First-principles data

| formula | symmetry | system | functional | remark | average volume per atom [A^3/atom] | experimental value |
|---|---|---|---|---|---|---|
| Sn₂ZrS₃Se₃ | P3m1 | at 1 GPa | r2SCAN+rVV10 | - | 24 | - |
| Pd₂GaAl₂ | P-3m1 | - | TM | - | 16 | - |
| BaSi₆N₈O | Imm2 | at 3 GPa | PET-MAD-S 1.6 (machine-learned potential) | - | 12 | - |
| HfFeCoGa | F-43m | - | PBEsol | - | 13 | - |
| BaSb₂O₄ | R-3m | - | SevenNet-0+D3(BJ) (machine-learned potential) | - | 19 | - |
| NaLi₂AcP₂ | P-3m1 | (0001)-plane biaxial strain: -1.5% | PBEsol | - | 19 | - |
| Cu₂HgSnSe₂Te₂ | Fmm2 | - | LDA | - | 26 | - |
| PbHfO₃ | R3m | - | HSE06 | - | 14 | PbHfO3 (Pbam): volume 14.10 Å³/atom (100 K, diffraction) |
| K₂RbBiF₆ | R3 | - | r2SCAN | - | 21 | - |
| CrSi₂ | Fddd | - | optB88-vdW | - | 12 | CrSi2 (P6422): volume 12.02 Å³/atom (diffraction) |
| LaAsO₄ | I4₁/a | - | PBEsol | - | 13 | - |
| HgPb₃S₃Se | Pmmm | - | r2SCAN | - | 26 | - |
| PbSe | P6₃mc | - | rVV10 | - | 33 | PbSe (Fm-3m): volume 28.45 Å³/atom (120 K, diffraction) |
| CoNi₅ | P4/mmm | - | HSEsol | - | 11 | - |
| CsAlC₂S₃O₃ | P1 | - | PBEsol | - | 18 | - |
| NbS | Cm | - | HSE12s | - | 16 | NbS (P-6m2): volume 15.55 Å³/atom (diffraction) |
| ordered AlP₀.₅As₀.₅ | P2₁/m | - | LDA | - | 22 | - |
| SnSi₄Ge₂C | Cm | - | optPBE-vdW | - | 20 | - |
| Zr2RuZn | P4/mmm | - | SCAN+rVV10 | - | 18 | - |
| ordered Sc₂Mo₀.₅W₀.₅N₄ | F222 | - | MACE-MPA-0+D3(BJ) (machine-learned potential) | - | 13 | - |
| CdZn2SSe2 | Cm | +2% uniaxial strain along [100] | PET-OMAD-S (machine-learned potential) | - | 23 | - |
| InAl₂NP₂ | I-4m2 | - | WC | - | 18 | - |
| NiAs-type ScTe | P63/mmc | +1% uniaxial strain along [1-100] | HSE06 | - | 25 | - |
| K₂CaI₄ | C2/m | - | SevenNet-l3i5+D3(BJ) (machine-learned potential) | doubtful: it relaxed to a cell whose proportions differ from the given one's by over 8% | 40 | - |
| HfZrNiSi₃ | Amm2 | - | HSE06 | - | 16 | - |
| NaNbSe3 | R-3 | - | vdW-DF-cx | - | 26 | - |
| ordered Ga₂P₀.₅Sb₀.₅Bi | R3m | - | r2SCAN+SOC | - | 28 | - |
| scheelite-type CaMoO₄ | - | (110)-plane biaxial strain: -0.5% | vdW-DF-C09 | - | 13 | unstrained CaMoO4 (I41/a): volume 12.98 Å³/atom (diffraction) |
| ordered Rb₀.₅K₁.₅N₂F | Cm | at 15 GPa | PET-MAD-S 1.6 (machine-learned potential) | doubtful: it relaxed to a cell whose proportions differ from the given one's by over 8% | 14 | - |
| ordered In₀.₂₅Ga₀.₅Al₀.₂₅Sb₀.₅As₀.₅ | Cm | uniaxial [001] strain of -2% | mBEEF | - | 27 | - |
| BaCa₂LaNi | P4/mmm | - | PBEsol | - | 35 | - |
| GaAsO₄ | I-4 | - | PET-OMat-S (machine-learned potential) | - | 17 | GaAsO4 (P3121): volume 13.63 Å³/atom (293 K, diffraction) |